Simulation summary

ZrTiC2 (C2/m)
functional: GGA-PBE
remark: doubtful: it includes the strain energy of another functional's geometry
formation energy from the elements: -0.8 eV per atom

InGaS3 (R32)
functional: r²SCAN
elastic Debye temperature θ_D: 312.0 K

Mn4V2O9 (P-3c1)
functional: PBE+U
net spin moment: 0.0 μ_B/atom

KBiO2 (R-3m), at 7.5 GPa
functional: BLYP
average volume per atom: 17 Å^3/atom
experiment: KBiO2 (C2/c) at ambient pressure: volume = 18.92 Å³/atom (diffraction)

NiCuAl2 (P4/mmm), (110) in-plane biaxial strain of -4.5%, no out-of-plane cell relaxation
functional: GGA-PBE
softest optical mode frequency at q = 0 (negative if unstable): 158.0 cm⁻¹

ordered Ga0.75Al0.25N (P-43m), +2% biaxial strain parallel to (110)
functional: PET-OMat-S (machine-learned potential)
E(ε) − E(0): 11.01 meV per atom
mean biaxial stress (tension positive): 7.459 GPa

YBa2Cu3O7 (Pmmm)
functional: GGA-PBE
remark: doubtful
mean density of states in a window of roughly ±0.4 eV centred on E_F: 0.300 states/eV per atom

Hg2STe (P-4m2), -1% biaxial strain in the (001) plane
functional: r²SCAN
E(ε) − E(0): 0.780 meV per atom
mean biaxial stress (tension positive): -0.411 GPa

Fe2Co3Pt3 (P-4m2)
functional: EAM (force field)
average volume per atom: 12 Å^3/atom

InGa4N3Sb2 (Cm)
functional: SevenNet-0 (machine-learned potential)
softest optical mode frequency at q = 0 (negative if unstable): 31.66 cm⁻¹

W2MoS3Se3, sheet, -1.2% uniaxial strain in its plane, at right angles to a shortest lattice vector
functional: GGA-PBEsol
remark: doubtful
electron affinity: 3.6 eV

ordered Mg0.375Zn0.625O (P3m1)
functional: rigid-ion Morse (force field)
average volume per atom: 12 Å^3/atom

NiGe (P6_3/mmc)
functional: GGA-PBEsol
incompressibility: 158 GPa

ordered SrBr1.5I0.5 (P-6m2), +0.75% biaxial strain parallel to (10-10)
functional: PET-OMAD-S+D3(BJ) (machine-learned potential)
E(ε) − E(0): 0.370 meV per atom
mean biaxial stress (tension positive): 0.307 GPa

HfTiO4 (P21212), -2% biaxial strain in the (001) plane
functional: PET-OMat-S (machine-learned potential)
average volume per atom: 11 Å^3/atom

Pb2NiWO6 (Fm-3m), -2% [001] uniaxial strain
functional: MACE-MPA-0 (machine-learned potential)
average volume per atom: 13 Å^3/atom

CdHg2SeTe2 (P3m1)
functional: PET-OMAD-S+D3(BJ) (machine-learned potential)
incompressibility: 49 GPa

MoSSe (P-6m2), -1.6% biaxial strain parallel to (0001)
functional: PW91
calculated minimum direct band gap: 1.110 eV

Mn2AuAl (P4/mmm)
functional: PET-OMat-S (machine-learned potential)
formation energy from the elements: -0.1 eV per atom

Ta2Nb5C7 (C2/m)
functional: GGA-PBEsol
average distance from the C site to its 6 nearest neighbors: 2.223 Å

CsLaMoO5 (P4/nmm), at 9 GPa
functional: HSE06@PBE
calculated minimum direct band gap: 5.087 eV

Se3Cl2 (P2_1/c)
functional: optB88-vdW
remark: doubtful
electron effective mass m*: 0.83 m_e

Li2Mg (Cmcm)
functional: LDA
mean density of states in a window of roughly ±0.2 eV centred on E_F: 0.474 states/eV per atom

2H-WTe2
functional: LDA
calculated energy band gap: 0.7 eV
experiment: WTe2 (6-layer polytype, Pmn21): band gap = 0.03 eV (film, doped, 2 layers, 10 K, ARPES)